* Ni4SiGe3 (Pm), +2.4% biaxial strain in the (010) plane: CHGNet 0.3.0 (machine-learned potential) volume 13 Å3/atom
* CsCl-type AlRu: PBEsol volume 13 Å3/atom; vs observed: volume = 13.39 Å³/atom (diffraction)